| crystal | space group | system | functional | remark | result | experimental value |
|---|---|---|---|---|---|---|
| SnGe4Si | P3m1 | - | TPSS | doubtful: it includes the strain energy of another functional's geometry | formation energy 0.07 eV/atom | - |
| Au3Na2KSbP | R3m | biaxial ε_∥ = +1.6%, (0001) plane | PET-OMat-S (machine-learned potential) | - | energy relative to the unstrained cell 1.503 meV/atom; mean in-plane stress, positive in tension 0.572 GPa | - |
| AlInBeTe2Se2 | C2 | - | HSE | - | calculated band gap 1.56 eV | - |
| thorium nitride chloride | R-3m | - | r²SCAN | - | volume 22.9 Å³/atom | - |
| In3AlAs4 | P-43m | - | GGA-PBEsol | without LO-TO splitting | highest zone-center phonon 326 cm-1 | - |
| Pb2SnBr6 | R-3m | at 3 GPa | HSE | - | calculated smallest direct gap 2.720 eV | - |
| TlSiO3 | P-31m | - | HSE | - | density 6.445 g/cm³; mean distance to the nearest neighbour 1.777 Å; lattice constant a 5.350 Å; lattice constant c 5.832 Å; mean distance from the Tl site to its 6 nearest neighbours 2.257 Å | - |
| Al3In2P5 | R3m | - | r²SCAN | without LO-TO splitting | highest zone-center phonon 469 cm-1 | - |
| SnTiBa2O6 | Fm-3m | under 1.5 GPa pressure | HSE | - | calculated band gap 4.65 eV | - |
| tellurium | R-3 | under 0.5 GPa pressure | r²SCAN | - | calculated band gap 0.75 eV | Te (P3121) at ambient pressure: band gap 0.34 eV (300 K) |
| GaHg2AgTe4 | I-42m | +2.4% biaxial (001) strain at constant perpendicular cell length | r²SCAN | - | energy relative to the unstrained cell 10.31 meV/atom; mean in-plane stress, positive in tension 1.944 GPa | - |
| V2ZrTiN4 | P3m1 | - | PET-OMat-S (machine-learned potential) | - | bulk modulus 210 GPa | - |
| B1 zinc(II) oxide | - | uniaxial [001] strain of +1%, laterally clamped | r²SCAN | without LO-TO splitting | highest zone-center phonon 242 cm-1 | ZnO (P63mc): highest zone-centre phonon 552 cm⁻¹ (the silent B1 mode, at 10 K, by inelastic neutron scattering, on a single crystal) |
| NiCuY2 | P4/mmm | - | r²SCAN+rVV10 | - | resistivity times mean free path, ρλ (along c) 9.613 10⁻¹⁶ Ω m² | - |
| Ba2SrSiCl2 | Immm | - | r²SCAN | - | lattice constant a 4.804 Å; lattice constant b 6.361 Å; lattice constant c 13.60 Å; density 3.686 g/cm³; mean distance to the nearest neighbour 3.180 Å; mean distance from Ba to its 6 nearest neighbours 3.295 Å | - |
| SnHfPd6 | Fm-3m | - | HSE | - | density of states within about 0.4 eV of the Fermi level 0.146 states/eV per atom | - |
| Cd2Mg3O5 | C2/m | fixed Mg3Zn2O5 cell | HSE | - | calculated band gap 3.67 eV | - |
| Ni2CaB2 | C2/c | - | r²SCAN | - | formation energy -0.41 eV/atom | - |
| TiMnRu2 | P4/mmm | - | MACE-MPA-0 (machine-learned potential) | without LO-TO splitting | highest zone-center phonon 262 cm-1 | - |
| La3O2S | P-3m1 | - | HSE | - | formation energy -2.64 eV/atom | - |
| AlSiP | P3m1 | biaxial ε_∥ = -1.5%, (0001) plane | r²SCAN | - | lattice constant a 3.802 Å; lattice constant c 9.586 Å; density 2.381 g/cm³; mean distance to the nearest neighbour 2.325 Å; shortest distance from Si to its first shell of neighbours 2.284 Å; longest distance from Si to its first shell of neighbours 2.474 Å | - |
| FeCaOS | P2_1 | biaxial ε_∥ = +1.2%, (100) plane | HSE | doubtful: a label or description may not fit the structure that was computed | strain normal to the (100) plane -0.851 % | - |
| InGeCrF6 | P3 | under uniaxial strain of +0.75% in the [11-20] direction | LDA | - | magnetic moment 0.33 μB/atom | - |
| CrCoO3 | R-3 | - | GGA-PBEsol | - | shear modulus (Hill average) 125.8 GPa; Young's modulus (Hill average) 324.7 GPa; Poisson's ratio (Hill average) 0.291; longitudinal speed of sound in a polycrystal 8.470 km/s; transverse speed of sound in a polycrystal 4.600 km/s; elastic Debye temperature 737.9 K | - |